Computed values

compound	symmetry	system	experimental value	functional	remark	result
Mg2GeSiN4	I-42m	-	-	r2SCAN meta-GGA	-	calculated density 3.864 g/cm3; average nearest-neighbor distance ⟨d$_{NN}$⟩ 1.853 angstrom; unit-cell parameter a 4.318 angstrom; lattice constant c 9.466 angstrom; mean Mg-site bond distance (CN = 4) 2.040 angstrom
Ni3In	Pm-3m	no spin	-	TPSS	-	electronic density of states near the Fermi level (within about 0.4 eV) 1.261 states/eV per atom
BaSnScNbO6	R3m	-	-	GGA-PBEsol	-	atomic volume 14 Å³ per atom
B$_{5}$P$_{2}$AsSb$_{2}$	Imm2	-	-	r2SCAN+D3(BJ)	-	m$_{e}$* 0.37 m_0
Ag3SiTe4	I-42m	-	-	PET-OMat-S (machine-learned potential)	-	formation energy from the elements -0.1 eV/atom
W	Pm-3n	-0.5% uniaxial strain along [110]	-	r2SCAN meta-GGA	-	energy relative to the unstrained structure 0.431 meV per atom; uniaxial normal stress (compression negative) -1.679 GPa
C$_{10}$H$_{34}$N$_{4}$Na$_{2}$O$_{22}$P$_{4}$	P$\bar{1}$	-	a = 6.666, b = 6.676, c = 15.571 Å (193 K, X-ray diffraction, on the paper's own axes)	r2SCAN+D3(BJ)	doubtful	unit-cell parameter a 6.548 angstrom
LiCu$_{3}$ZrTe$_{4}$	P$\bar{4}$3m	+1.2% shear deformation between [001] and [110]	-	PET-OMat-S (machine-learned potential)	-	energy relative to the unstrained structure 0.131 meV per atom; shear component of the stress tensor 0.132 GPa
C18H10S4	P-1	-	-	r2SCAN+D3(BJ)	-	calculated density 1.530 g/cm3; average nearest-neighbor distance ⟨d$_{NN}$⟩ 1.239 angstrom; unit-cell parameter a 7.266 angstrom; lattice parameter b 7.273 angstrom; lattice constant c 8.130 angstrom; average S-site bond length (first coordination sphere) 1.714 angstrom
RhPdAs	P4/nmm	uniaxial strain ∥ [100]: +1.6%	-	PET-OMat-S (machine-learned potential)	-	energy relative to the unstrained structure 1.514 meV per atom; uniaxial normal stress (compression negative) 1.838 GPa
BeCuGaSe$_{3}$	Cc	+1% isotropic strain within the (001) plane	-	GGA-PBEsol	-	reciprocal of the direction-averaged inverse hole effective mass 0.315 m_0; energy relative to the unstrained structure 1.819 meV per atom; mean in-plane normal stress in the tension-positive convention 1.492 GPa
MnAsS$_{4}$	C2/m	moments aligned ↑↑↓	-	HSE06 hybrid DFT	-	net spin moment 0.1 μB/atom